First-principles data

silicon(IV) oxide (SiO2) (space group P6_1)
functional: r2SCAN meta-GGA
formation energy per atom: -3.01 eV atom⁻¹
observed: SiO2 (alpha, P3121): formation enthalpy -910.94 kJ/mol (298 K)

δ-lithium aluminium oxide
functional: r2SCAN meta-GGA
magnetic moment per atom: 0.00 μB/atom

CsSr2TcO6 (space group I-4)
functional: r2SCAN meta-GGA
volume: 15.6 Å³/atom

NiCoFeO4 (space group Cm)
functional: r2SCAN+U
magnetic moment per atom: 0.29 μB/atom

Y2ScTl3 (space group P-3m1)
functional: r2SCAN meta-GGA
largest atom-resolved magnetic moment: 0.38 Bohr magnetons
net magnetization: 0.00 T
spin polarization ratio at the Fermi energy (absolute value): 0.0 %
lowest energy among non-FM spin configurations, referenced to FM: -8 meV per magnetic atom

ZrOs2 (space group P63/mmc)
functional: DFT (PBE)
shear elastic modulus: 93 GPa
elastic modulus: 251 GPa

iron monoxide (FeO) (space group P2_1/c)
functional: r2SCAN+U
calculated smallest direct gap: 1.85 eV

KSr2ClF4 (space group P4mm)
functional: r2SCAN meta-GGA
volume: 20.2 Å³/atom

orthorhombic perovskite NaVF3, bands: r2scan
functional: constrained RPA (on r2SCAN's bands without spin)
partially screened Coulomb interaction U of the frontier d bands (cRPA): 6.3 eV
constrained-RPA Hund's rule coupling in the frontier d manifold: 0.50 eV
U/W for the frontier d manifold in the constrained random-phase approximation: 7.58
ratio of the intersite electron-transfer energy cost to the hopping-induced orbital broadening: 10.72

Ca2Mn2AsBr5 (space group P-3m1)
functional: r2SCAN+U+rVV10
formation energy per atom: -1.57 eV atom⁻¹

carbon (C) (space group Fmmm)
functional: r2SCAN+D3
volume: 8.9 Å³/atom
observed: volume 8.74 Å³/atom (diffraction)

LaGdPt (space group Pnma)
functional: r2SCAN meta-GGA
magnetic moment per atom: 0.00 μB/atom